Computed values

PBE predicts that NiCo2FeB2 in Cm has a volume per atom of 9 Å3/atom.

PBE predicts that In2AlP2As in P3m1 has a volume per atom of 25 Å3/atom.

optB88-vdW gives SnHfS2Se2 in Cm (+2.4% biaxial strain in the (001) plane) a volume per atom of 27 Å3/atom.

EAM (force field) gives AgAl in C2/m (+1% biaxial strain in the (100) plane) a volume per atom of 17 Å3/atom. Measurements on unstrained AgAl (R-3m) find a volume of 17.18 Å³/atom (diffraction).

r2SCAN predicts that In4PAs3 in R3m (+2.4% uniaxial strain along [11-20]) has a volume per atom of 28 Å3/atom.

SevenNet-l3i5+D3(BJ) (machine-learned potential) gives InScN2 in P4/mmm (-2% uniaxial strain along [110]) a volume per atom of 12 Å3/atom.

PET-OMat-S (machine-learned potential) gives NbW2TiSi4 in Pmm2 (-1% uniaxial strain along [010]) a volume per atom of 15 Å3/atom.

PBEsol gives Na2GeO3 in Cmc21 (+1.5% biaxial strain in the (001) plane) a volume per atom of 14 Å3/atom. In experiments on unstrained Na2GeO3 (Cmc21), the volume is 13.78 Å³/atom (diffraction).

PBEsol gives BiSc3O6 in R3 (+1% uniaxial strain along [0001]) a volume per atom of 13 Å3/atom.

PBEsol predicts that SnSiO4 in P2 (+3% uniaxial strain along [100]) has a volume per atom of 14 Å3/atom.

PBE+D3(BJ) predicts that Al2GaPAs2 in Imm2 has a volume per atom of 22 Å3/atom.

BLYP gives NiPtTi2Si2 in Pmn2_1 a volume per atom of 15 Å3/atom.

PET-OMat-S (machine-learned potential) gives AlRuBi2O6 in Pmm2 a volume per atom of 12 Å3/atom.

PBEsol gives Cd2MgTe3 in I-4m2 a volume per atom of 34 Å3/atom.

LDA predicts that CrPdOSe in Pm has a volume per atom of 13 Å3/atom.

PET-OMat-S (machine-learned potential) gives GaAuSi in F-43m a volume per atom of 19 Å3/atom.